{"compound": "triclinic Ta2W2Se7Te", "space_group": "P1, no. 1", "method": "DFT-PBE", "remark": "doubtful", "D(E) averaged from about 0.4 eV below to about 0.4 eV above EF [states/eV per atom]": 0.482}
{"compound": "trigonal In3GaSe3S", "space_group": "P3m1, no. 156", "method": "HSEsol", "calculated lowest direct band-gap energy E_dir [eV]": 1.077}
{"compound": "corundum-type Mg4Ta2O9", "space_group": "P-3c1, no. 165", "system": "(11-20)-plane biaxial strain: -1.2%", "method": "DFT-r2SCAN", "average volume per atom [Å³/atom]": 11, "observed": "unstrained Mg4Ta2O9 (P-3c1): volume = 10.82 Å³/atom (diffraction)"}
{"compound": "hexagonal InGaSe2", "space_group": "P-6m2, no. 187", "method": "MACE-MPA-0+D3(BJ) (machine-learned potential)", "GH [GPa]": 17.62, "Hill-averaged Young's modulus [GPa]": 44.71, "single-crystal elastic constant C11 [GPa]": 77.03, "single-crystal elastic constant C12 [GPa]": 27.97, "single-crystal elastic constant C13 [GPa]": 11.65, "single-crystal elastic constant C33 [GPa]": 47.25}
{"compound": "monoclinic InAl3N4", "space_group": "Cm, no. 8", "system": "under uniaxial strain of -3% in the [010] direction", "method": "DFT-PBEsol", "E_strain [meV atom⁻¹]": 9.164, "stress along the uniaxial loading direction (positive for tension) [GPa]": -8.431}
{"compound": "tetragonal NiGaZn2", "space_group": "P4/mmm, no. 123", "system": "(001)-plane biaxial strain: +1%", "method": "DFT-PBE", "D(E) averaged from about 0.2 eV below to about 0.2 eV above EF [states/eV per atom]": 0.388, "mean in-plane stress σ∥ (positive = tensile) [GPa]": 0.804}
{"compound": "CdSn2O3", "space_group": "P4/nmm", "method": "rev-vdW-DF2", "crystallographic density Dx [g/cm³]": 5.764, "average nearest-neighbor distance [Å]": 2.246, "lattice parameter a [Å]": 4.009, "unit cell dimension c [Å]": 14.26, "avg. NN distance at the Cd site (4 neighbors) [Å]": 2.185}
{"compound": "monoclinic Ga5PAs3Sb", "space_group": "Cm, no. 8", "method": "PBE+D3(BJ)", "heat of formation [eV/atom]": -0.3}
{"compound": "hexagonal MnPtGa", "space_group": "P6_3/mmc, no. 194", "system": "(0001)-plane biaxial strain: -1.6%", "method": "DFT (LDA)", "magnetization M [μB per atom]": 1.0, "observed": "unstrained MnPtGa (Ni2In type, P63/mmc): saturation moment per atom = 1.05 μB (powder, magnetometry)"}
{"compound": "Pt7Cu", "space_group": "Fm-3m", "method": "r2SCAN+SOC", "average volume per atom [Å³/atom]": 15, "observed": "volume = 14.77 Å³/atom (diffraction)"}
{"compound": "trigonal Al3PAsSb", "space_group": "P3m1, no. 156", "method": "DFT-PBE", "bulk modulus B [GPa]": 63}
{"compound": "hexagonal Zr5AgSb3", "space_group": "P6_3/mcm, no. 193", "method": "WC", "D(E) averaged from about 0.4 eV below to about 0.4 eV above EF [states/eV per atom]": 0.658}
{"compound": "rhombohedral InGa3O6", "space_group": "R-3, no. 148", "system": "ordered, space group R-3, 12% unlike pairs", "method": "GFN1-xTB (tight binding)", "relative energy vs. R3 ordering [meV atom⁻¹]": 22.76}
{"compound": "trigonal InGaN2", "space_group": "P3m1, no. 156", "method": "HSE06@PBE", "calculated lowest direct band-gap energy E_dir [eV]": 1.151, "observed": "In0.5Ga0.5N (alloy, wurtzite, P63mc): band gap = 1.75 eV (film, 295 K, optical absorption)"}
{"compound": "monoclinic Sc4InGaN6", "space_group": "Pm, no. 6", "method": "DFT-PBEsol", "crystallographic density Dx [g/cm³]": 5.579, "average nearest-neighbor distance [Å]": 2.197, "lattice parameter a [Å]": 5.451, "lattice constant b [Å]": 3.168, "unit cell dimension c [Å]": 7.731, "conventional-cell β [deg]": 90.96}
{"compound": "Ge2BiScO5", "space_group": "P3m1", "method": "rev-vdW-DF2", "crystallographic density Dx [g/cm³]": 6.086, "average nearest-neighbor distance [Å]": 2.083, "lattice parameter a [Å]": 3.299, "unit cell dimension c [Å]": 13.87, "avg. NN distance at the Bi site (3 neighbors) [Å]": 2.386}
{"compound": "hexagonal MnTe", "space_group": "P6_3/mmc, no. 194", "method": "WC", "mean carrier speed at the Fermi energy [10⁵ m/s]": 3.242, "highest spin magnetic moment among all atomic sites [μ_B]": 3.748, "observed": "ordered moment = 4.62 μB (for Mn, at 2 K, by neutron diffraction, on a single crystal)"}
{"compound": "Hf3ZrN4", "space_group": "C2/m", "method": "DFT-r2SCAN", "average volume per atom [Å³/atom]": 12}
{"compound": "tetragonal Na4CdTl3", "space_group": "P-4m2, no. 115", "method": "revPBE", "average volume per atom [Å³/atom]": 29}
{"compound": "hexagonal KCa4AsO3", "space_group": "P-6m2, no. 187", "method": "mBJ", "average electron effective mass [mₑ]": 0.72}
{"compound": "hexagonal TaWCo6", "space_group": "P-6m2, no. 187", "system": "ferromagnetic", "method": "MS2", "D(E) averaged from about 0.2 eV below to about 0.2 eV above EF [states/eV per atom]": 0.373, "spin polarization near EF [%]": -22.13, "highest spin magnetic moment among all atomic sites [μ_B]": 0.670}
{"compound": "tetragonal YScN2", "space_group": "P4/mmm, no. 123", "system": "under uniaxial strain of +2% in the [110] direction", "method": "DFT (LDA)", "E_strain [meV atom⁻¹]": 5.035, "stress along the uniaxial loading direction (positive for tension) [GPa]": 6.540}
{"compound": "tetragonal SnAl2HfO6", "space_group": "P4/mmm, no. 123", "method": "DFT-PBE", "reciprocal of the direction-averaged inverse hole effective mass [mₑ]": 0.389, "GH [GPa]": 117.9, "Hill-averaged Young's modulus [GPa]": 294.2, "single-crystal elastic constant C11 [GPa]": 338.3, "single-crystal elastic constant C12 [GPa]": 148.4}
{"compound": "cubic SiGe7", "space_group": "P-43m, no. 215", "system": "(110)-plane biaxial strain: +1%", "method": "DFT-PBEsol", "average volume per atom [Å³/atom]": 23}